Simulation summary

BaS3 (Aea2) | vdW-DF3-opt2 | formation energy from the elements: -1.25 eV per atom
B₆Nb₂Sc (P6/mmm) | DFT (r2SCAN) | V/N: 9.4 Å^3/atom
Cs₂I₄Se (I4/mmm) | DFT (r2SCAN) | electron effective mass m*: 0.61 m_0
fluorite-type CoSi2 (Fm-3m), +4.5% shear strain between [110] and [001] | AM05 | electronic density of states near the Fermi level (within about 0.2 eV): 0.350 states/eV per atom | average band velocity magnitude at EF: 7.238 10⁵ m/s
rock-salt BaSe (Fm3̄m) | PET-OMAD-S (machine-learned potential) | V/N: 35.3 Å^3/atom [experimental value: volume 35.94 Å³/atom (diffraction)]
In₄PSb₃ (R3m), (0001) plane strained biaxially by -4.5% | DFT (LDA) | theoretical energy gap: 0.00 eV
Sc4Bi3SbSe4 (I4mm) | N12 | theoretical energy gap: 0.00 eV
Ge₂LaMgNi₂ (P3̄m1), at the lattice parameters of MgLaNi₂Si₂ | DFT-PBEsol | ρab (phonon-limited, 300 K): 43.63 μΩ-cm | c-axis electron-phonon resistivity at 300 K: 87.84 μΩ-cm | total EPC strength λ: 1.365 | conduction-electron mean free path at 300 K: 2.982 nm
CaCo₂Ge₂ (I4/mmm) | MACE-MPA-0 (machine-learned potential) (remark: without LO-TO splitting) | highest optical phonon frequency at Γ: 263 cm⁻¹
Cu₃La₂Ru (R3̄m) | SevenNet-0 (machine-learned potential) | lowest zone-center optical phonon frequency (negative if imaginary): 41.10 cm⁻¹
IrKSe₂ (P3̄m1) | GAM (remark: doubtful) | low-frequency dielectric constant: 11.9
Cu2HgSiSe4 (I-42m) | DFT-PBEsol | G_Hill: 24.72 GPa | aggregate Young's modulus Y (VRH): 66.27 GPa | elastic modulus C11: 91.71 GPa | elastic modulus C12: 59.96 GPa | elastic modulus C13: 59.04 GPa | elastic modulus C33: 84.01 GPa
AsBiO₆Sr (P312), (0001) plane strained biaxially by +2.4% | hybrid DFT (HSE06) | theoretical energy gap: 2.89 eV
LiNa₂Sb (F4̄3m) | hybrid DFT (HSE06) | lowest zone-center optical phonon frequency (negative if imaginary): 107.5 cm⁻¹
Heusler AlCu₂Ti, (110) plane strained biaxially by +2% | DFT-PBEsol | V/N: 13.6 Å^3/atom [experimental value: unstrained AlCu2Ti (Fm-3m): volume 13.66 Å³/atom (diffraction)]
F₈HgSb₂ (C2/m) | DFT (LDA) | theoretical energy gap: 2.57 eV
Ga₅InP₅Sb (P3m1), +2.4% equibiaxial strain in (0001), other strain components zero | DFT (r2SCAN) (remark: without LO-TO splitting) | highest optical phonon frequency at Γ: 362 cm⁻¹
Cu₄PtZn₂ (I4/mmm) | hybrid DFT (HSE06) | formation energy from the elements: -0.21 eV per atom
Ag₂Cl₆InNa (R3), (0001) plane strained biaxially by -3% | MACE-MPA-0 (machine-learned potential) | energy relative to the unstrained structure: 5.972 meV atom⁻¹ | mean biaxial stress (tension positive): -1.226 GPa
Cl₄Cu₂KTl (I222) | MACE-MPA-0 (machine-learned potential) | formation energy from the elements: -1.07 eV per atom
F₆LiNaZr (P312) | r²SCAN+rVV10 | formation energy from the elements: -3.65 eV per atom
AuC₂K (P4/mmm) | GW (G0W0 from HSE06) | theoretical Eg (direct): 4.088 eV
Hf₃S₅Se (R3) | rVV10 | reciprocal of the direction-averaged inverse hole effective mass: 0.681 m_0
La₂O₇Zr₂ (C2/m) | AM05 | V/N: 18.1 Å^3/atom [experimental value: La2O7Zr2 (Fd-3m): volume 14.35 Å³/atom (diffraction)]
ReS₄Sn (R3m) | r²SCAN+rVV10 | V/N: 20.2 Å^3/atom
Cd₂HgS₂Se (I4̄m2) | PET-OMAD-S (machine-learned potential) (remark: without LO-TO splitting) | highest optical phonon frequency at Γ: 270 cm⁻¹
Cu₅Zr (F4̄3m) | DFT-PBEsol | formation energy from the elements: -0.14 eV per atom
Ge₂LaRu₂ (I4/mmm) | optB88-vdW | lowest zone-center optical phonon frequency (negative if imaginary): 102.6 cm⁻¹
InSSb (P2₁/m) | PET-OMat-S (machine-learned potential) (remark: without LO-TO splitting) | highest optical phonon frequency at Γ: 260 cm⁻¹
Ba₂S₂Se₂Ta (I4/mmm) | PET-OMat-S (machine-learned potential) | V/N: 27.7 Å^3/atom
CuAl2-type NiTa₂ | BEEF-vdW | V/N: 15.8 Å^3/atom [experimental value: volume 15.69 Å³/atom (diffraction)]
AgPt₇ (Fm3̄m) | GFN1-xTB (tight binding) | bulk modulus K: 185 GPa